tetragonal GeP by r²SCAN -> lattice constant a 3.535 Å, c-axis lattice parameter 5.723 Å; vs measured: a = 3.544, c = 5.581 Å (tetragonal high-pressure phase (distorted NaCl), quenched, X-ray precession photographs)
inverse Heusler Fe$_2$CoGe by PBEsol -> lattice constant a 5.632 Å; vs measured: a = 5.76 Å (polycrystal, 295 K, X-ray diffraction)
NiTa2O6 [P42/mnm], Rh substituting for Ni, 1 in 4 by r²SCAN -> lattice constant a 4.748 Å, c-axis lattice parameter 9.099 Å, mean distance between the dopant and its 6 nearest neighbours 2.083 Å, relative change in volume per atom 0.681 %
Sr2RhGa6, (10-10) film, about 10 Å thick (on the ordered crystal's own axes) by PBEsol -> lattice constant a 5.771 Å, length of lattice vector b 5.996 Å, mean NN distance 2.685 Å, distance between the outermost atomic planes 9.043 Å
IrCu$_2$O$_5$ [C2/c] by r²SCAN -> lattice constant a 9.624 Å, length of lattice vector b 5.356 Å, c-axis lattice parameter 6.979 Å
chalcopyrite CuGaS2 [I-42d], Te substituting for Cu, 1 in 8 by r²SCAN -> lattice constant a 5.377 Å, c-axis lattice parameter 10.75 Å, mean distance between the dopant and its 4 nearest neighbours 2.683 Å, relative change in volume per atom 4.442 %
HfNi$_2$As$_2$ [P-3m1] by r²SCAN -> lattice constant a 3.939 Å, c-axis lattice parameter 5.886 Å
cubic BaZrO3 [Pm-3m], Na substituting for Zr, 1 in 8 by r²SCAN -> lattice constant a 4.218 Å, mean distance between the dopant and its 6 nearest neighbours 2.208 Å, relative change in volume per atom 0.902 %